Calculated properties

rhombohedral CaMgPH (#166), biaxial ε∥ = +1%, (11-20) plane by HSE03 => V/N 18.8 Å3/atom
tetragonal ZrCo2Sb2 (#139) by r²SCAN => V/N 17.9 Å3/atom
InS (C2/m) by rVV10 => V/N 27.5 Å3/atom [measured: InS (Pnnm): volume 23.29 Å³/atom (diffraction)]
trigonal SnGe3Te4 (#156) by rVV10 => V/N 33.4 Å3/atom
InVO4 (Cmcm) by r²SCAN => V/N 13.6 Å3/atom [measured: volume 13.53 Å³/atom (diffraction)]
cubic PbBr2 (#225) by GGA-PBEsol => V/N 32.0 Å3/atom [measured: PbBr2 (Pnma): volume 30.34 Å³/atom (diffraction)]
Hf2PdTe6 (R-3) by DFT-LDA => V/N 26.9 Å3/atom
monoclinic Cu2AlInW4O16 (#5) by r²SCAN+D3(BJ)-ATM => V/N 11.0 Å3/atom
trigonal SrGa2Si2 (#164) by AM05 => V/N 21.9 Å3/atom
orthorhombic Zr3Ti3Te4 (#38) by r²SCAN+D3(BJ) => V/N 23.6 Å3/atom
orthorhombic Cu2GeS3 (#36) by PET-OMat-S (machine-learned potential) => V/N 18.8 Å3/atom
rhombohedral BaSr2Tl4O9 (#155) by MACE-MPA-0+D3(BJ) (machine-learned potential) => V/N 16.5 Å3/atom
tetragonal Rb2ZnCl2Br2 (#139) by SCAN+rVV10 => V/N 29.2 Å3/atom
tetragonal PtGaAgZn (#99) by rSCAN => V/N 15.9 Å3/atom
tetragonal MgAu2SnTe4 (#82) by HISS+SOC => V/N 32.2 Å3/atom
monoclinic MoW3O12 (#6) by PET-OMAD-S (machine-learned potential) => V/N 13.9 Å3/atom
orthorhombic MnO (#36), biaxial ε∥ = -2%, (001) plane by LDA+U => V/N 12.5 Å3/atom [measured: unstrained MnO (Fm-3m): volume 10.97 Å³/atom (diffraction)]
CaCu4As2 (R-3m) by HISS => V/N 16.2 Å3/atom
rock-salt CdS (#225) by N12 => V/N 19.8 Å3/atom [measured: CdS (F-43m): volume 24.81 Å³/atom (diffraction)]
MgCdTe2 (P4/mmm) by HSEsol => V/N 26.4 Å3/atom
L12 AuNi3 by SCAN => V/N 12.1 Å3/atom
orthorhombic CsCuCdTe2 (#67) by GGA-PBEsol => V/N 33.7 Å3/atom
cubic BaF2 (Fm-3m), started as fluorite by BLYP => V/N 20.9 Å3/atom [measured: volume 19.86 Å³/atom (diffraction)]
tetragonal Ta4Mo3 (#139) by HSE => V/N 16.7 Å3/atom